Simulation summary

Experimentally, CdS (F-43m) has a formation enthalpy of -147.6 kJ/mol, or -0.7651 eV/atom (powder, 298 K, oxide melt drop solution calorimetry). cubic CdS in F-43m was studied in r²SCAN+rVV10, where its energy of formation equals -0.78 eV per atom.

LaCo2Al3 in P6/mmm was studied in r²SCAN, where its density equals 5.47 g/cm³, its energy above competing phases equals 148 meV/atom, its cohesive energy equals 4.39 eV/atom and its states at Fermi level equals 0.61 per eV per atom.

Within DFT-LDA, a (10-11) slab of LaNi5 in P6/mmm is found to have a surface energy of 2.26 J/m².

Within r²SCAN, Ba3Ni17Ga10 in P-3m1 is found to have a volume of 15.2 Å³ per atom.